{"compound": "tetradymite-type Bi2Se2Te", "system": "+4.5% (11-20) biaxial strain", "method": "rev-vdW-DF2", "remark": "doubtful", "harmonic average of the effective mass of holes over crystal directions [m_0]": 0.304}
{"compound": "Mg2SnS4", "space_group": "Cmc21", "method": "MACE-MPA-0 (machine-learned potential)", "lowest q = 0 optical phonon frequency ν_opt (minus sign if imaginary) [cm⁻¹]": 34.38}
{"compound": "Bi4As2Se3", "space_group": "P-3m1", "system": "uniaxial [1-100] strain of -1.5%", "method": "rev-vdW-DF2", "strain-induced change in total energy [meV per atom]": 1.452, "stress along the uniaxial loading direction (positive for tension) [GPa]": -1.090}
{"compound": "ordered In0.5Ga0.5S0.5Se0.5", "space_group": "R3m", "system": "(0001) biaxial strain, ε∥ = +1.6%, ε⊥ = 0", "method": "CHGNet 0.3.0+D3(BJ) (machine-learned potential)", "strain-induced change in total energy [meV per atom]": 2.610, "direction-averaged in-plane stress σip (positive for tension) [GPa]": 1.073}
{"compound": "C6H10O3", "space_group": "P3_2", "system": "at 8 GPa", "method": "rVV10", "remark": "without LO-TO splitting", "highest-frequency Γ mode without LO–TO splitting [cm⁻¹]": 3254}
{"compound": "NbMo2CrN4", "space_group": "P3m1", "system": "P3m1 ordering, 14% unlike pairs", "method": "r2SCAN", "mass density [g/cm³]": 8.367, "mean nearest-neighbour (NN) spacing [angstrom]": 2.133, "unit cell dimension a [angstrom]": 2.845, "unit-cell parameter c [angstrom]": 22.25}
{"compound": "SnGa2GeP4", "space_group": "Fmm2", "method": "WC", "remark": "doubtful: it includes the strain energy of another functional's geometry", "heat of formation [eV per atom]": -0.08}
{"compound": "gamma-Ge3N4", "system": "-1.6% (110) biaxial strain", "method": "r2SCAN", "harmonic average of the effective mass of holes over crystal directions [m_0]": 0.876, "50th-percentile optical transition energy [eV]": 8.691, "strain-induced change in total energy [meV per atom]": 10.18, "direction-averaged in-plane stress σip (positive for tension) [GPa]": -10.02}
{"compound": "Al6Si5", "space_group": "R-3c", "method": "MACE-MPA-0 (machine-learned potential)", "lowest q = 0 optical phonon frequency ν_opt (minus sign if imaginary) [cm⁻¹]": 65.35}
{"compound": "Sc4GaSeS2", "space_group": "P2/m", "method": "vdW-DF2", "heat of formation [eV per atom]": -1.51}
{"compound": "Ta2As2P", "space_group": "Cm", "method": "PBEsol", "density of states within about 0.2 eV of the Fermi energy [states/eV per atom]": 0.499}
{"compound": "clinopyroxene MnGeO3", "system": "moments aligned ferromagnetically", "method": "PBEsol+U", "magnetization M [μ_B/atom]": 1.00}
{"compound": "TiSiO4", "space_group": "Pmmm", "method": "PBEsol", "lowest q = 0 optical phonon frequency ν_opt (minus sign if imaginary) [cm⁻¹]": -129.2}
{"compound": "Li3CeSb2", "space_group": "P-3m1", "method": "r2SCAN+SOC", "largest local magnetic moment (spin contribution) [Bohr magnetons]": 0.993, "maximum absolute site-resolved orbital moment m_orb [Bohr magnetons]": 0.206}
{"compound": "CaInAlSe4", "space_group": "I-4", "system": "+1% biaxial strain in the (100) plane", "method": "HSE06", "remark": "doubtful", "harmonic average of the effective mass of holes over crystal directions [m_0]": 1.288}
{"compound": "Lu2IrCo", "space_group": "P4/mmm", "system": "at 5 GPa", "method": "PBEsol", "remark": "doubtful: the k-mesh, or the interpolation on it, may be too coarse", "density of states within about 0.2 eV of the Fermi energy [states/eV per atom]": 0.403}
{"compound": "ZrNbMo2S8", "space_group": "P-6m2", "method": "MS-B86bl", "calculated E_gap [eV]": 0.00}
{"compound": "CuAg6Sb2", "space_group": "P-62m", "method": "PBEsol", "heat of formation [eV per atom]": 0.15}
{"compound": "Na2TiN2", "space_group": "P-3m1", "method": "PBEsol", "density of states within about 0.2 eV of the Fermi energy [states/eV per atom]": 0.248, "Voigt–Reuss–Hill shear modulus [GPa]": 20.66, "Young's modulus E in the Hill approximation [GPa]": 53.81, "second-order elastic constant C11 [GPa]": 185.6, "second-order elastic constant C12 [GPa]": 47.33, "second-order elastic constant C13 [GPa]": 7.28}
{"compound": "LaZn4Ga2", "space_group": "Cmmm", "method": "r2SCAN+SOC", "density of states within about 0.2 eV of the Fermi energy [states/eV per atom]": 0.306}
{"compound": "C18H16N2O4", "space_group": "P-1", "system": "at 3 GPa", "method": "r2SCAN+D3(BJ)", "unit cell dimension a [angstrom]": 5.586, "unit-cell edge length b [angstrom]": 7.263, "unit-cell parameter c [angstrom]": 8.378, "mass density [g/cm³]": 1.674, "mean nearest-neighbour (NN) spacing [angstrom]": 1.123, "shortest H–neighbor distance in the first coordination shell [angstrom]": 1.076, "experiment": "C18H16N2O4 (P-1): a = 5.741, b = 8.219, c = 8.838 Å (single crystal, 293 K, single-crystal X-ray diffraction, on the paper's own axes)"}
{"compound": "Ga2BiSb", "space_group": "P-4m2", "system": "P-4m2 ordering, 33% unlike pairs", "method": "HSE06", "remark": "doubtful: it includes the strain energy of another functional's geometry", "ΔE relative to the P-4m2 ordered structure (17% unlike pairs) [meV per atom]": 0.337}
{"compound": "BaAl2ZrO6", "space_group": "P21/c", "system": "-2.4% biaxial strain in the (001) plane", "method": "HSE06@PBE", "calculated direct band gap [eV]": 5.753}
{"compound": "Co3Ni2", "space_group": "P4/mmm", "system": "+1.5% biaxial strain in the (110) plane", "method": "PBEsol+DMFT", "largest local d moment surviving at long times in the paramagnet [Bohr magnetons]": 1.086, "largest instantaneous d-electron local moment [Bohr magnetons]": 1.689, "mass enhancement factor": 2.489}